Calculated properties

formula	symmetry	case	lab value	theory	remark	result
Se	P3121	-1.5% biaxial strain in the (0001) plane	unstrained Se (P3221): smallest direct gap = 1.95 eV (at an unstated temperature)	PBE+D3(BJ)	-	calculated direct gap E<sub>g</sub>,dir 0.375 eV
SnTi<sub>3</sub>	Pm-3m, No. 221	-	-	PBE	-	heat of formation -0.26 eV per atom
AsGaInN	I2<sub>1</sub>2<sub>1</sub>2<sub>1</sub>, No. 24	-	-	SevenNet-0 (machine-learned potential)	-	lowest optical-branch frequency at the BZ center (negative for an imaginary mode) 41.49 cm-1
Cu<sub>3</sub>Ni<sub>3</sub>Sn<sub>2</sub>	Pmm2, No. 25	+3% equibiaxial strain in (100)	-	PET-OMat-S (machine-learned potential)	-	strain energy E<sub>s</sub> 14.20 meV atom⁻¹; mean in-plane stress σ<sub>∥</sub> (positive = tensile) 5.022 GPa
Si<sub>2</sub>Sn	I-4m2, No. 119	+1.6% equibiaxial strain in (110), other strain components zero	-	r2SCAN	-	average nearest-neighbor distance ⟨d<sub>NN</sub>⟩ 2.520 angstrom; distance from tin to the closest atom in its first coordination shell 2.595 angstrom; longest center-to-vertex distance in the Sn coordination polyhedron 2.604 angstrom
GeN<sub>4</sub>Si<sub>2</sub>	Pm, No. 6	-	-	PBEsol	-	electron band mass 0.40 m_e
YFe3GaBi	P-6m2	+1.5% uniaxial strain along [1-100]	-	SevenNet-0 (machine-learned potential)	-	strain energy E<sub>s</sub> 1.132 meV atom⁻¹; uniaxial stress (tension positive) 1.317 GPa
Ni4AuCuSn2	Amm2	-1% uniaxial strain along [100]	-	PBEsol	-	near-Fermi-level density of states (DOS, window half-width ≈ 0.2 eV) 0.576 states/eV per atom; strain energy E<sub>s</sub> 0.440 meV atom⁻¹; uniaxial stress (tension positive) -1.155 GPa
Al<sub>3</sub>AsGaP<sub>3</sub>	R3m, No. 160	-1.2% [0001] uniaxial strain	-	LDA	-	unit-cell edge length a 3.886 angstrom; c lattice constant 37.54 angstrom; density 3.232 g cm⁻³; average nearest-neighbor distance ⟨d<sub>NN</sub>⟩ 2.349 angstrom; distance from aluminum to the closest atom in its first coordination shell 2.338 angstrom; longest center-to-vertex distance in the Al coordination polyhedron 2.423 angstrom
Se<sub>2</sub>TaTe<sub>2</sub>W	P-6m2, No. 187	-	-	rev-vdW-DF2	-	mean atomic volume 23.8 Å3/atom
TiTaAl2	C2/m	+0.75% uniaxial strain along [010]	-	LDA	-	near-Fermi-level density of states (DOS, window half-width ≈ 0.4 eV) 0.620 states/eV per atom
PdPtS<sub>2</sub>Se<sub>2</sub>	-	two-dimensional (2D) nanosheet, isotropic in-plane strain of +0.8%	-	HSE06	doubtful: the cell may not be fully relaxed	electron affinity (EA) 4.21 eV
Ca<sub>2</sub>O<sub>6</sub>PbTi	P4/mmm, No. 123	-	-	LDA	doubtful	hole eff. mass (directional harmonic avg.) 0.519 m_e
OSSn<sub>2</sub>	P-4m2, No. 115	-	-	r2SCAN+rVV10	-	calculated direct gap E<sub>g</sub>,dir 0.690 eV
LaSnZn	Ima2, No. 46	-	-	PBEsol	-	near-Fermi-level density of states (DOS, window half-width ≈ 0.2 eV) 0.588 states/eV per atom
NbV3O8	C2/m	-	-	PBEsol	doubtful: the average over energy may be far from the value at the Fermi level itself, and can even change the other way	near-Fermi-level density of states (DOS, window half-width ≈ 0.4 eV) 0.518 states/eV per atom; spin polarization P close to the Fermi level 84.04 %